Computed values

compound & symmetry & case & functional & remark & result & experiment \\
\hline
hexagonal MnNiGe & - & (11$\bar{2}$0) facet, 8.2 Å film & PBE & - & work function 4.63 eV & - \\
PdSe2 & Pa-3 & neutral Se-on-Pd antisite, 24-atom cell & PBEsol & - & density of states within about 0.4 eV of the Fermi level 0.548 states/eV per atom & - \\
Cs$_{3}$KTl$_{4}$O$_{4}$ & P1 & - & PBEsol & - & transverse speed of sound in a polycrystal 1.266 km/s; elastic Debye temperature 140.2 K & - \\
Ti$_{2}$VC$_{3}$ & Immm & - & GFN1-xTB (tight binding) & - & volume 9.2 Å³ per atom & - \\
Cd2ZnS3 & P3m1 & - & HSE06@PBE & - & calculated widest gap near the Fermi level 2.098 eV; calculated gap between filled and empty levels 2.098 eV & - \\
AgCuS & Cmcm & (100) facet, 3.9 Å film & LDA & doubtful: it includes the strain energy of another functional's geometry & surface energy 0.47 J/m² & - \\
Li & - & (110) film, about 7 Å thick, with Ca for the outermost Li & PBEsol & - & work function 3.57 eV & - \\
GeH & P$\bar{3}$m1 & two-dimensional structure, 1 layer & PBE0@PBE & - & calculated smallest direct gap 2.718 eV & - \\
CdZn$_{5}$O$_{6}$ & R3 & - & PBEsol & - & lattice constant a 5.717 Å; lattice constant c 15.89 Å & - \\
Mg$_{4}$GeSiO$_{8}$ & P3m1 & neutral oxygen self-interstitial (O$_{i}$), 28-atom cell, from the pure elements & PBE & - & formation energy 1.85 eV & - \\
WMoSe$_{2}$Te$_{2}$ & P$\bar{6}$m2 & neutral selenium vacancy (V$_{Se}$), 24-atom cell, from the pure elements & PET-OMAD-S (machine-learned potential) & doubtful: it includes the strain energy of another functional's geometry & formation energy 3.24 eV & - \\
PdPt2Co3O6 & C2/m & - & PET-OMAD-S (machine-learned potential) & - & volume 10.1 Å³ per atom & - \\
Hf$_{3}$S$_{4}$Se$_{2}$ & - & two-dimensional structure & MS2 & - & ionization potential 6.04 eV & - \\
SnGeSi10 & Pm & - & PBEsol & - & formation energy 0.05 eV per atom & - \\
ordered Al$_{0.5}$Ga$_{0.5}$As & Cm & (010) facet, 4.0 Å film & LDA & - & ionization potential 5.84 eV & - \\
Hf$_{2}$GeSiTe$_{2}$ & P$\bar{4}$m2 & tantalum substituting for hafnium (Ta$_{Hf}$), 1 in 8 & r2SCAN & doubtful: it includes the strain energy of another functional's geometry & substitution energy 1.05 eV & - \\
GaB3P4 & P-43m & - & SevenNet-0 (machine-learned potential) & - & volume 13.5 Å³ per atom & - \\
HfGe5N4O6 & Cm & - & PBEsol & - & formation energy -1.14 eV per atom & - \\
Ti$_{2}$ZrNbSi$_{8}$ & Cm & - & r2SCAN & - & density of states within about 0.4 eV of the Fermi level 0.319 states/eV per atom & - \\
monoclinic NiP$_{2}$ & - & (001) facet, 12.1 Å film & PBE & doubtful: it includes the strain energy of another functional's geometry & surface energy 1.66 J/m² & - \\
Ag$_{2}$In$_{3}$ & P$\bar{3}$m1 & (10$\bar{1}$0) facet, 12.4 Å film & PBE & - & density of states within about 0.2 eV of the Fermi level 0.482 states/eV per atom & - \\
NiO & R-3m & neutral O interstitial, 28-atom cell & PBE & doubtful & calculated widest gap near the Fermi level 0.715 eV; calculated gap between filled and empty levels 0.715 eV & undoped NiO (R-3m): band gap 4.0 eV (powder, O K-edge x-ray emission and absorption) \\
ordered Sn$_{0.25}$Si$_{0.75}$O$_{2}$ & Cmmm & neutral oxygen vacancy (V$_{O}$) (next to 3 Si), 24-atom cell, from the pure elements & r2SCAN & - & formation energy 6.72 eV & - \\
BiCuSeO & P4/nmm & (100) facet, 3.9 Å film & vdW-DF-cx & - & electron affinity 3.39 eV & - \\
SnGeS$_{2}$Se$_{2}$ & Pm & two-dimensional structure, 1 layer & PBE+D3(BJ) & - & cleavage energy 0.35 J/m² & - \\
Mn$_{2}$P$_{2}$As$_{3}$Cl$_{3}$ & P31m & - & vdW-DF-cx & - & density of states within about 0.4 eV of the Fermi level 0.215 states/eV per atom; spin polarisation near the Fermi level 14.72 %; largest spin moment on one atom 4.026 μB & - \\
HfO2 & Pca21 & (100) surface, 7.9 Å film & r2SCAN & doubtful: it includes the strain energy of another functional's geometry & surface energy 1.54 J/m² & - \\
1T-PtSSe & - & two-dimensional structure, 2 layers & LDA & doubtful & electron affinity 5.43 eV & - \\
RbBiO$_{2}$ & C2/c & (001) facet, 12.6 Å film & PBEsol & - & ionization potential 4.34 eV & - \\
Cd$_{2}$HgZnS$_{2}$Se$_{2}$ & Aem2 & - & r2SCAN & - & hole mass (harmonic mean over directions) 0.231 m_e; energy of mixing from Cd3ZnS2Se2 and Hg3ZnS2Se2 in the Pmm2 structure 0.907 meV/atom & - \\
ordered In$_{0.2}$Ga$_{0.8}$Sb & Cm & neutral hydrogen interstitial (H$_{i}$), 30-atom cell, from the pure elements & r2SCAN & doubtful: it includes the strain energy of another functional's geometry & formation energy 1.48 eV & - \\
ThOS & P4/nmm & (100) facet, 3.9 Å film & TPSS & - & ionization potential 6.56 eV & - \\